Simulation summary

[GGA-PBEsol] HfV2C2 (C2, #5): average volume per atom = 11.9 Å³ per atom
[MACE-MPA-0 (machine-learned potential)] vanadium sesquisulfide (R-3c, #167): average volume per atom = 16.0 Å³ per atom
[r²SCAN] TiPd2Ag4 (C2/m, #12), +0.5% axial strain in the [010] direction: average volume per atom = 16.3 Å³ per atom
[r²SCAN] barium dititanate (Pnma, #62): average volume per atom = 13.8 Å³ per atom [experiment: BaTi2O5 (C2): volume 12.70 Å³/atom (293 K, diffraction)]
[GGA-PBEsol] W3Mo2 (Fmmm), +1.5% uniaxial strain along [001]: average volume per atom = 15.7 Å³ per atom
[r²SCAN+D3(BJ)] NbPtS4 (P2/m, #10): average volume per atom = 19.7 Å³ per atom
[GGA-PBEsol] TiCo4Ge3 (I4/mmm, #139): average volume per atom = 11.9 Å³ per atom
[PET-MAD-S 1.6 (machine-learned potential)] Hf2PdAs4 (P-4m2, #115): average volume per atom = 18.7 Å³ per atom
[GGA-PBEsol] Ge6Se5Te (C2/m, #12), -0.5% axial strain in the [010] direction: average volume per atom = 22.1 Å³ per atom
[r²SCAN+D4+SOC] CaAgSb (Pnma, #62): average volume per atom = 24.6 Å³ per atom [experiment: volume 24.75 Å³/atom (diffraction)]
[r²SCAN+rVV10] WRu3CoSi5 (P4mm, #99), +2.4% (001) biaxial strain: average volume per atom = 12.6 Å³ per atom
[r²SCAN] Ti2Co2Al (Immm, #71): average volume per atom = 13.6 Å³ per atom